First-principles data

HfZrPtS6, sheet by HSE06@PBE → ionization energy 6.85 eV
rhombohedral ordered ZnS0.8Se0.2 (11-20) (R3m, No. 160), 7.7 Å slab by DFT-PBEsol → ionization energy 6.02 eV
trigonal GeSi2 (11-20) (P3m1, No. 156), film thickness: 3.9 Å, termination: H by HSE03 → ionization energy 5.39 eV
ordered Ga0.5Al0.5N, (100) thin film, ~10 Å slab cut parallel to {11-20} of the hexagonal parent structure, with In occupying the outermost Al sites by DFT-PBEsol → ionization energy 5.44 eV
orthorhombic Cs3BrI2 (100) (Cmmm, No. 65), 12.6 Å slab by PW91 → ionization energy 4.78 eV
trigonal CaGaGeH (11-20) (P3m1, No. 156), 6.2 Å slab by LAK → ionization energy 4.23 eV
α-GeSe (Pnma), sheet, 2 layers by DFT-PBE → ionization energy 4.51 eV [experimental value: GeSe (orthorhombic layered, Pnma): ionisation energy = 5.48 eV (XPS)]
monoclinic HfSSe (C2/m, No. 12), isolated sheet, 2 monolayers by DFT (LDA) → ionization energy 5.87 eV
orthorhombic CsCuO (100) (Cmcm, No. 63), 8.9 Å slab by DFT-PBEsol → ionization energy 2.44 eV
2H-WTe2 (P63/mmc, No. 194), isolated sheet, 4 monolayers by DFT (LDA) → ionization energy 4.93 eV
PbFBr (P4/nmm), (100) surface, 10.4 Å film by HSE06@PBE → ionization energy 6.76 eV
wurtzite AlAs (11-20) (P63mc, No. 186), 4.0 Å slab by RPBE → ionization energy 5.49 eV [experimental value: AlAs (F-43m): ionisation energy = 6 eV]